Simulation summary

Formula & Symmetry & System & Theory & Remark & Result & experiment \\
\hline
Al$_8$NP$_7$ & P-4m2 & - & DFT (PBEsol) & - & lowest zone-center optical phonon frequency (negative if imaginary) 119.0 1/cm & - \\
In$_3$PdIr$_2$Mg$_3$ & P-62m & - & r2SCAN meta-GGA & - & calculated electronic band gap 0.00 eV & - \\
ordered PtSi$_{0.75}$Ge$_{1.25}$ & P-43m & - & DFT (PBEsol) & - & volume 17.2 A^3/atom & - \\
RhIrHf$_2$ & Fm-3m & - & PBEsol+DMFT & - & maximum long-time d-shell magnetic moment in the paramagnetic phase 0.091 Bohr magnetons; largest unscreened (instantaneous) d-shell local moment 1.211 Bohr magnetons; QP mass enhancement 1.044 & - \\
Ti5Ir & Cmmm & - & DFT (PBEsol) & - & Debye characteristic temperature from elastic data 345.4 K & - \\
GaInPdBa & R3m & - & PET-MAD-S 1.6 (machine-learned potential) & without LO-TO splitting & highest phonon wavenumber at q = 0 (without LO–TO splitting) 177 1/cm & - \\
Sn4PbGeSi2 & Cm & -1.5% biaxial strain in the (001) plane & HSEsol & - & volume 28.4 A^3/atom & - \\
Ra$_4$SO$_3$ & C2/m & - & HSE06 hybrid DFT & - & ΔH$_f$ -2.16 eV/atom & - \\
Sc$_3$CoN & Pm-3m & - & HSE06 hybrid DFT & - & volume 16.9 A^3/atom & - \\
MoTi$_2$GeSi$_5$ & C2 & - & DFT-LDA & - & ΔH$_f$ -0.60 eV/atom & - \\
RhTi$_3$ & Pm-3n & - & MS-PBEl & - & volume 15.7 A^3/atom & - \\
ordered CuS$_{0.25}$Se$_{0.25}$Te$_{0.5}$ & P3m1 & (10-10) plane strained biaxially by +3%, remaining dimensions unchanged & HISS+SOC & - & calculated electronic band gap 0.00 eV & - \\
Li3SbSe2S2 & Fmm2 & - & vdW-DF3-opt2 & doubtful & direction-averaged hole mass m$_h$ (harmonic mean) 0.669 m₀ & - \\
tetragonal zircon BiVO4 & I41/amd & - & DFT (PBEsol) & without LO-TO splitting & highest phonon wavenumber at q = 0 (without LO–TO splitting) 862 1/cm & highest zone-centre phonon 858 cm⁻¹ (Raman) \\
K2Te & P4/nmm & - & DFT-LDA & - & volume 37.3 A^3/atom & K2Te (Fm-3m): volume 46.50 Å³/atom (diffraction) \\
MgZrAu2 & P63/mmc & - & PET-MAD-S 1.6 (machine-learned potential) & - & B$_0$ 111 GPa & - \\
K2CdBr2Cl2 & C2/m & -1.5% biaxial strain in the (001) plane & DFT (PBEsol) & - & strain energy 0.971 meV per atom; average of the two in-plane principal stresses (tension taken as positive) -0.351 GPa & - \\
B$_2$CS & I-42d & - & DFT-LDA & - & B$_0$ 233 GPa & - \\
AuSn$_2$I$_7$ & P-1 & - & r2SCAN meta-GGA & doubtful & direction-averaged hole mass m$_h$ (harmonic mean) 0.683 m₀ & - \\
Ru$_3$CuNi$_2$Pt$_2$ & Fmmm & (001) plane strained biaxially by +2%, remaining dimensions unchanged & HSE06 hybrid DFT & - & N(E) within ~0.2 eV of E$_F$ 0.824 states/eV per atom; strain energy 17.85 meV per atom; average of the two in-plane principal stresses (tension taken as positive) 10.45 GPa & - \\
Al$_2$ScRb$_3$Sb$_3$H$_3$ & R3 & - & r2SCAN meta-GGA & - & volume 28.4 A^3/atom & - \\
LuFrSe$_2$ & R-3m & - & DFT (PBEsol) & - & direction-averaged hole mass m$_h$ (harmonic mean) 0.370 m₀; Hill shear modulus 24.62 GPa; VRH Young's modulus 61.30 GPa; C$_{11}$ 71.46 GPa; C$_{12}$ 19.29 GPa & - \\
titanium dioxide & Ibam & - & rigid-ion Morse (force field) & - & volume 16.7 A^3/atom & TiO2 (P42/mnm): volume 10.39 Å³/atom (300 K, diffraction) \\
CuLaY & Cmcm & - & MACE-MPA-0 (machine-learned potential) & doubtful: it relaxed to a cell whose proportions differ from the given one's by over 8% & ΔH$_f$ -0.10 eV/atom & - \\